DFT results

## hawleyite (cadmium(II) sulfide)
PBEsol results
lattice parameter a: 5.833 Å
ρ: 4.836 g/cc
mean distance to the closest neighbouring atom: 2.526 Å
shortest center-to-vertex distance in the Cd coordination polyhedron: 2.526 Å
maximum distance from Cd to its first-shell neighbors: 2.526 Å
expt.: a = 5.818 Å (β (cubic)), density = 4.82 g/cm³ (cubic)

## GeHf2 [I4/mcm]
PBEsol results
lattice parameter a: 6.555 Å
unit-cell edge length c: 5.245 Å
ρ: 12.66 g/cc
mean distance to the closest neighbouring atom: 2.743 Å
shortest center-to-vertex distance in the Ge coordination polyhedron: 2.622 Å
maximum distance from Ge to its first-shell neighbors: 2.804 Å
expt.: a = 6.595 Å (polycrystal, powder X-ray diffraction)

## CsCl-type CsBr [Pm-3m], at 2 GPa
PBEsol results
lattice parameter a: 4.111 Å
ρ: 5.086 g/cc
mean distance to the closest neighbouring atom: 3.560 Å
shortest center-to-vertex distance in the Br coordination polyhedron: 3.560 Å
maximum distance from Br to its first-shell neighbors: 3.560 Å
change in cell volume: -9.284 %
expt.: CsBr (CsCl type (B2), Pm-3m) at ambient pressure: a = 4.29 Å (298 K); CsBr (CsCl type, Pm-3m) at ambient pressure: density = 4.44 g/cm³ (293 K)

## Li2NaSb [Fm-3m]
PBEsol results
lattice parameter a: 6.777 Å
ρ: 3.385 g/cc
mean distance to the closest neighbouring atom: 2.935 Å
shortest center-to-vertex distance in the Sb coordination polyhedron: 2.935 Å
maximum distance from Sb to its first-shell neighbors: 2.935 Å